DFT results

Within r2SCAN, BiClF2 in P-3m1 is found to have a ρ of 5.84 g/cm³, an energy above the convex hull of competing phases of 59 meV per atom and a cohesive energy Ec of 3.40 eV/atom.

Within r2SCAN, ScOs2 in P63/mmc is found to have an E_form of -0.4 eV/atom.

In the lab, SrH2 (distorted PbCl2 type, Pnma) shows a density of 3.27 g/cm³. Within HSE06, SrH2 in P42/mnm is found to have a calculated direct band gap of 3.64 eV, a ρ of 2.50 g/cm³ and an energy above the convex hull of competing phases of 130 meV per atom.

CeCo6Ni6B6 in R-3m was studied in PBEsol, where its f → unoccupied band transition energy within Hubbard-I equals 1.4 eV.

When SrO2 (I4/mmm) is measured, the volume is 13.76 Å³/atom (diffraction). SrO2 in I4/mmm was studied in r²SCAN+rVV10, where its cell volume per atom equals 14 Å³ per atom.

Measurements on Ni2Ga3 (P-3m1) find a volume of 13.89 Å³/atom (diffraction). Within r2SCAN, Ni2Ga3 in P-3m1 is found to have a cell volume per atom of 14 Å³ per atom.

GdHf3H8 in Pm-3m was studied in r2SCAN (remark: the magnetic order is undecided), where its site magnetic moment (max.) equals 6.86 μB, its μ_0M_s equals 0.75 T, its spin polarization ratio at the Fermi energy (absolute value) equals 23 % and its energy gain of the FM state over the most stable alternative spin configuration equals 3 meV per magnetic atom.

NaBiTeO6 in P312 was studied in r2SCAN, where its E_form equals -1.2 eV/atom.

SrTe2O6 in Ima2 was studied in r2SCAN, where its net magnetic moment μ equals 0.0 Bohr magnetons per atom.

Ba2LaNbO6 in C2/m was studied in DD-r²SCANH with spin-orbit coupling, where its minimum direct energy gap less the fundamental gap with the dielectric-dependent hybrid DD-r²SCANH equals 0.11 eV.

Mg2TiSiO6 in R-3 was studied in HSE06, where its calculated direct band gap equals 5.47 eV, its ρ equals 3.87 g/cm³ and its energy above the convex hull of competing phases equals 94 meV per atom.

NbH in Fm-3m was studied in PBE, where its net magnetic moment μ equals 0.0 Bohr magnetons per atom.

Within r2SCAN, Zr6ZnN in R-3 is found to have a cell volume per atom of 20 Å³ per atom.

Within r²SCAN+rVV10, Po(SeO3)2 in P-3 is found to have a net magnetic moment μ of 0.0 Bohr magnetons per atom.

Within r2SCAN, Ag3Ir(CN)6 in Im-3m is found to have a high-frequency dielectric constant of 2.05, a min. optical phonon freq. (Γ point) of 32 cm^-1 and a highest zone-centre phonon wavenumber with the longitudinal-optical (LO) correction of 2290 cm^-1.

Within r2SCAN, Li5CuN2 in Pmmm is found to have a ρ of 2.46 g/cm³ and a cohesive energy Ec of 3.06 eV/atom.

Os2Ir3PtBe3 in I4mm was studied in r2SCAN, where its E_form equals -0.4 eV/atom.

Within r²SCAN+rVV10, ReAlSi in I4mm is found to have a ρ of 9.97 g/cm³ and a cohesive energy Ec of 6.03 eV/atom.

Cs2PbSe2 in C2/c was studied in r2SCAN, where its calculated direct band gap equals 2.19 eV.

Within r2SCAN, Zn4PdO5 in P42/mmc is found to have an E_form of -1.4 eV/atom.

Sb2SeS2 in P3m1 was studied in r2SCAN, where its net magnetic moment μ equals 0.0 Bohr magnetons per atom.

Experiment gives CuSbS2 (Pnma) a band gap of 1.4 eV (powder, diffuse reflectance). chalcostibite CuSbS2 in Pnma was studied in HSE06, where its calculated band gap Eg equals 1.6 eV.

Within r2SCAN, K2PbO3 in Cmc21 is found to have a ρ of 4.98 g/cm³, an energy above the convex hull of competing phases of 28 meV per atom and a cohesive energy Ec of 3.55 eV/atom.

Within HSE06, Zn3In2O6 in R3m is found to have an assured electron density-of-states effective mass (HSE06) of 0.25 m0 and a smallest HSE06 direct gap between the first and second conduction bands near the band edge (up to 5 eV) of 1.46 eV.

Within r2SCAN, YAuGe in P63mc is found to have a ρ of 9.48 g/cm³, an energy above the convex hull of competing phases of -101 meV per atom, a cohesive energy Ec of 4.73 eV/atom and an electronic DOS g(EF) of 0.13 per eV per atom.

LiCa3Ag2Pb3 in P-6m2 was studied in r2SCAN, where its E_form equals -0.5 eV/atom.

When K3VO4 (I-42m) is measured, the volume is 17.82 Å³/atom (diffraction). Within r²SCAN+rVV10, K3VO4 in I-42m is found to have a cell volume per atom of 18 Å³ per atom.

ordered Zr0.5Ti0.5Te2 in P2/m was studied in anisotropic Eliashberg theory in PBEsol, where its superconducting transition temperature from anisotropic Eliashberg theory equals 0.2 K.

NaSbS2 in R-3m was studied in r2SCAN, where its electron effective mass in the lightest direction equals 0.20 m0, its maximum directional electron effective mass equals 2.61 m0, its electron DOS mass equals 0.43 m0, its energy separation to the next conduction band at the CBM equals 1.21 eV, its minimum energy separation to the next conduction band for states near the CBM equals 1.10 eV and its smallest principal effective mass of holes equals 0.83 m0.

Within r2SCAN, RhPdAl2 in P4/mmm is found to have a cell volume per atom of 14 Å³ per atom.

Mg2VN3 in C2/m was studied in r2SCAN, where its net magnetic moment μ equals 0.0 Bohr magnetons per atom.

LiPdGa in Pnma was studied in r²SCAN, from the optical spectrum, where its plasma frequency of the Drude term equals 5.05 eV.